Task: estimate the r²SCAN result for La4Ti26N39 (P1).
Answer: mean atomic volume 12.4 A^3/atom

Task: estimate the r²SCAN+rVV10 result for tetracalcium trialuminate (Ca4Al6O13) (I-43m, no. 217).
Answer: mean atomic volume 14.7 A^3/atom
When it is measured, the volume is 15.12 Å³/atom (diffraction).

Q: What does r²SCAN+rVV10 give for MgCdSn2As4 (I-4, no. 82)?
A: The mean atomic volume is 27.6 A^3/atom.

Task: estimate the r²SCAN+rVV10 result for Cs3SiB11H2 (C2/m).
Answer: mean atomic volume 14.2 A^3/atom

Q: What does r²SCAN give for CaZr6C2 (P-3m1, no. 164)?
A: The mean atomic volume is 20.6 A^3/atom.

Q: What does r²SCAN give for Li4AlB8 (I4/mmm, no. 139)?
A: The mean atomic volume is 10.1 A^3/atom.

Q: What does HSE give for CsAgHfS3 (Cmcm, no. 63)?
A: The mean atomic volume is 25.6 A^3/atom.

Task: estimate the r²SCAN result for HfTi2O6 (P-31m, no. 162).
Answer: mean atomic volume 10.9 A^3/atom